- Pt3Ag in P-6m2, Mg substituting for Ag, 1 in 9: r2SCAN density of states within about 0.4 eV of the Fermi energy 0.989 states/eV per atom
- Al1 Sn1 Ti2 in P4/mmm, #123, neutral point defect Xe_i, 32-atom supercell, referenced to the pure elements: HSE06 (remark: doubtful: it includes the strain energy of another functional's geometry) energy of formation 9.5 eV
- Au1 Pd2 Si4 in R-3m, #166, neutral point defect V_Pd, 28 atoms/cell: r2SCAN density of states within about 0.4 eV of the Fermi energy 0.307 states/eV per atom
- As2 Ga4 P1 Sb1 in I-4, #82: GFN1-xTB (tight binding) cell volume per atom 25 Å3/atom
- SnS in P21/m: DD-RSH-CAM+SOC calculated largest energy gap near the Fermi level 0.480 eV, calculated occupied-unoccupied gap 0.480 eV; vs measured: SnS (Pnma): band gap 1.09 eV (300 K, indirect)
- Al5 W1 in P6322, #182, point defect As_Al (site 2 of 3), 1/40 substitution: vdW-DF2 (remark: doubtful: it includes the strain energy of another functional's geometry) substitution energy E_sub 1.7 eV
- Cs2PoI6 in Fm-3m: TM cell volume per atom 45 Å3/atom; vs measured: volume 45.52 Å³/atom (diffraction)
- Hf4 S1 Se9 Ti1 in Cm, #8, sheet, 1 ML: rVV10 E_form -1.2 eV/atom
- O5 P1 Pd1 Sr1 in C2/c, #15: PBEsol density of states within about 0.4 eV of the Fermi energy 0.468 states/eV per atom
- Al4 Ni3 Rh1 in P4/mmm, #123, point defect Co_Ni (site 1 of 2), 1/12 substitution: r2SCAN+rVV10 density of states within about 0.4 eV of the Fermi energy 0.472 states/eV per atom
- HfZrSbAs in P-6m2, (11-20) surface, 7.7 Å film: PET-OMat-S (machine-learned potential) surface energy σ 1.3 J/m2
- Nb1 Se2 in P63/mmc, #194, point defect Pt_Nb (site 2 of 2), 1/16 substitution: r2SCAN+D3(BJ) (remark: doubtful: the cells may differ in a second way, such as a distortion that only some of them made, so their differences needn't come from the stated change) density of states within about 0.4 eV of the Fermi energy 0.486 states/eV per atom
- As2 Mg2 Y1 in P-3m1, #164: r2SCAN cell volume per atom 22 Å3/atom
- C2 Hf1 N1 Ti2 in I4mm, #107, neutral point defect V_C (next to 4 Hf and 2 Ti), 30 atoms/cell: HISS density of states within about 0.4 eV of the Fermi energy 0.203 states/eV per atom
- Mo6 Nb1 Ta1 Ti1 in Fmm2, #42: r2SCAN cell volume per atom 16 Å3/atom
- Al2 Sc1 Y1 in P4/mmm, #123: r2SCAN density ρ 3.654 g cm⁻³, average nearest-neighbor distance 3.027 Å, average distance d_avg from Y to the 8 nearest atoms 3.027 Å, average distance d_avg from Sc to the 8 nearest atoms 3.027 Å